Calculated properties

Li4SiGeS6 (Cm) by rSCAN -> theoretical band gap 1.66 eV
W2TiSe6 (P-6m2) by PBEsol+DMFT -> theoretical band gap 0.00 eV
V2Re7 (P-3m1), -2.4% biaxial strain in the (0001) plane, other dimensions held by hybrid DFT (HSE06) -> theoretical band gap 0.00 eV
Pd3Co2 (Cmmm), parallel spins by hybrid DFT (HSE06) -> theoretical band gap 0.00 eV
NiZn2Al (P63/mmc) by WC -> theoretical band gap 0.00 eV
K5AgO2Se (P4/mmm), uniaxially strained by +2% along [001] by r2SCAN+rVV10 -> theoretical band gap 1.77 eV
Ni3B2 (Immm), uniaxially strained by -1% along [001] by MS-PBEl -> theoretical band gap 0.00 eV
InSe (I4/mmm), biaxially strained by +1% in the (001) plane, cell otherwise fixed by hybrid DFT (HSE06) (remark: doubtful) -> theoretical band gap 0.26 eV; vs measured: unstrained InSe (γ): band gap 1.25 eV (direct, bulk)
NaBaTiBiO6 (F-43m), (001) in-plane biaxial strain of +0.5% by GW (G₀W₀@PBE) -> theoretical band gap 2.34 eV
Cd5SnS5Se (Cm), lattice parameters set to Cd5ZnS5Se values by HSE06@PBE -> theoretical band gap 1.81 eV
Sc4BiTeSeS (P2/m) by rSCAN -> theoretical band gap 0.00 eV
RbLiSe (P4/nmm) by GW (G₀W₀@LDA) -> theoretical band gap 3.72 eV
Sn4Si3Ge (P3m1), -1.5% biaxial strain in the (0001) plane by optB88-vdW -> theoretical band gap 0.15 eV
Ti4CrN4 (I4/m), (001) in-plane biaxial strain of +1.2% by HISS -> theoretical band gap 0.00 eV
Cd4HgZnTe6 (P3m1), +3% uniaxial strain along [0001], other dimensions held by B3LYP -> theoretical band gap 1.23 eV
ScAsO4 (P21/c) by rSCAN -> theoretical band gap 2.58 eV
Zr2TiS2Se4 (P3m1), biaxially strained by +2% in the (0001) plane, cell otherwise fixed by r2SCAN+D3(BJ) -> theoretical band gap 0.37 eV
polar orthorhombic ZrO2, (010) in-plane biaxial strain of +3% by hybrid DFT (HSE06) -> theoretical band gap 5.55 eV; vs measured: unstrained ZrO2 (phase not stated): band gap 5.8 eV
Ag3AsO4 (R3c), +1% strain along [11-20], no Poisson relaxation by CAM-B3LYP -> theoretical band gap 4.51 eV; vs measured: Ag3AsO4 (P-43n): optical gap 1.55 eV (from a Tauc plot for direct transitions, at an unstated temperature, by diffuse reflectance, on a powder)
AgPAsN (C2), C2 ordered phase, 36% dissimilar pairs by hybrid DFT (HSE06) (remark: doubtful: the cells may differ in a second way, such as a distortion that only some of them made, so their differences needn't come from the stated change) -> theoretical band gap 0.00 eV
Cs2CuSnTeSe3 (Cm) by hybrid DFT (HSE06) -> theoretical band gap 0.92 eV
Mo3VS8 (Pmm2) by DFT (r2SCAN) -> theoretical band gap 0.00 eV
Mg2SnSiAs4 (I-4), (100) in-plane biaxial strain of +1% by hybrid DFT (HSE06) -> theoretical band gap 1.86 eV
Cu4CdHgBr8 (Amm2) by DFT (PBEsol) -> theoretical band gap 0.25 eV
GdPd2Si2 (I4/mmm), uniaxially strained by -1.5% along [001] by DFT (PBEsol) -> theoretical band gap 0.00 eV
Sb4SeTe5 (Imm2), P = 4.5 GPa by hybrid DFT (HSE06) -> theoretical band gap 0.00 eV
Na2SiMoN4 (I-4), lattice parameters set to Na2GeMoN4 values by DFT (LDA) -> theoretical band gap 2.29 eV
Zr4BN3 (Pm-3m), P = 8 GPa by DFT (r2SCAN) -> theoretical band gap 0.00 eV
SrHfSb2O8 (P-3), lattice parameters set to SrHfP2O8 values by DFT (PBEsol) -> theoretical band gap 2.05 eV
Kr (P6_3/mmc), uniaxially strained by +2% along [1-100] by HSE06+D3 -> theoretical band gap 8.63 eV; vs measured: unstrained Kr (solid): band gap 11.6 eV (direct)
MgGaF5 (C2/c) by hybrid DFT (HSE06) -> theoretical band gap 7.77 eV
MoVPt2Te8 (P2) by r2SCAN+rVV10 (remark: doubtful) -> theoretical band gap 0.00 eV